Within r2SCAN+rVV10, Sr11Sb4Te5 (space group Cc) is found to have a rigidity modulus of 21 GPa and an E of 52 GPa.
AlVO4 (space group Cmcm) was studied in r2SCAN+rVV10, where its rigidity modulus equals 77 GPa and its E equals 190 GPa.
LuPO4 (space group I41/a) was studied in r2SCAN, where its rigidity modulus equals 85 GPa and its E equals 220 GPa. When LuPO4 (I41/amd) is measured, the shear modulus is 73.3 GPa (Hill average of elastic constants measured by Brillouin scattering) and the Young's modulus is 192.1 GPa (Hill average of elastic constants measured by Brillouin scattering).
NiNbF8 (space group P2/c) was studied in r2SCAN+rVV10, where its rigidity modulus equals 17 GPa and its E equals 41 GPa.
Within r2SCAN, Al2PI2Br (space group I-42d) is found to have a rigidity modulus of 14 GPa and an E of 33 GPa.
orthorhombic SiS2 was studied in r2SCAN+D4, where its rigidity modulus equals 8 GPa and its E equals 20 GPa.
Within r2SCAN, Pr2TiN3 (space group C2/c) is found to have a rigidity modulus of 67 GPa and an E of 172 GPa.
ZrRh (space group Cmcm) was studied in r2SCAN, where its rigidity modulus equals 31.8 GPa and its E equals 89.7 GPa.
Ni5Pt3 (space group P3m1) was studied in r2SCAN, where its rigidity modulus equals 90 GPa and its E equals 237 GPa.
Y5Zr2N6F2 (space group R-3m) was studied in r2SCAN, where its rigidity modulus equals 92 GPa and its E equals 218 GPa.